First-principles data

crystal, symmetry, system, experimental value, functional, remark, theoretical smallest direct gap [eV]
hafnia (101) surface, P42/nmc, 11.9 Å film, bulk HfO2 (phase not stated): smallest direct gap 5.9 eV, GGA-PBE, -, 4.267
rock-salt RbF, Fm-3m, "(001) surface, 16.8 Å film", bulk RbF (Fm-3m): band gap 10.4 eV, WC, -, 5.025
NaLiH4N2 (010) surface, Fdd2, 8.4 Å film, -, PBEsol+D3(BJ), -, 2.338
ordered CdSe0.5Te0.5 (11-20) surface, R3m, 4.5 Å film, -, optB88-vdW, -, 2.066
NaMo3S3 (0001) surface, P63/m, 4.4 Å film, -, DFT-LDA, doubtful: the gap is so narrow that the bands may be crossed or inverted, 0.116
BNbO4, I41/amd, -, -, PBE0@PBE, -, 5.435
wurtzite GaAs, P63mc, "(10-10) surface, 10.4 Å film", bulk GaAs (F-43m): band gap 1.43 eV (bulk), HSE06@PBE, -, 1.615
BiSbSeTe2, C2/m, "2D form, 2 layers", -, PBE+D3(BJ), -, 0.473
Al3NPAs, P3m1, "(11-20) surface, 7.3 Å film", -, r²SCAN, -, 1.725
zinc metastannate (001) surface, C2/m, 11.8 Å film, "bulk ZnSnO3 (R-3): optical gap 3.7 eV (at an unstated temperature, by optical absorption)", GGA-PBEsol, -, 1.685
chalcopyrite copper indium sulfide (110) surface, -, 5.8 Å film, bulk CuInS2 (I-42d): band gap 1.5 eV (optical absorption and thermoreflectance), r²SCAN, -, 1.238
wurtzite beryllia (10-10) surface, -, 9.3 Å film, bulk BeO (P63mc): band gap 10.6 eV, PBE0@PBE, -, 8.079